Computed values

Crystal & Symmetry & Case & experimental value & Theory & Theoretical least direct gap [eV] \\
\hline
α-caesium antimony chloride & P321, no. 150 & geometry from r2SCAN plus rVV10 nonlocal correlation & Cs3Sb2Cl9 (orthorhombic beta phase, Pnma): optical gap 2.86 eV (UV-vis absorption) & an optimally tuned hybrid with spin-orbit coupling & 3.81 \\
EuCd2P2 & P-3m1, trigonal & - & band gap 1.23 eV (4 K, infrared transmission edge) & B3LYP & 1.07 \\
Cd$_{4}$I$_{3}$P$_{2}$ & Pbca, no. 61 & geometry from r2SCAN plus rVV10 nonlocal correlation & - & HSE06 with spin-orbit coupling & 2.35 \\
Zn2Mo3O8 & P63mc & - & smallest direct gap 1.9 eV (single crystal, photoelectrochemical photocurrent spectrum) & HSEsol & 2.98 \\
zincblende magnesium monosulfide & - & r²SCAN-relaxed geometry & - & G0W0@r2SCAN & 5.58 \\
orthorhombic zinc silicon nitride & Pna2$_{1}$, no. 33 & r²SCAN-relaxed geometry & - & HSE06 with spin-orbit coupling & 5.17 \\
dicalcium germanide (Ca$_{2}$Ge) & Pnma, no. 62 & r²SCAN-relaxed geometry & - & r2SCAN0 & 1.51 \\
sodium indate (NaInO$_{2}$) & R$\bar{3}$m, no. 166 & r²SCAN-relaxed geometry & band gap 3.9 eV (powder) & r2SCAN0 & 4.78 \\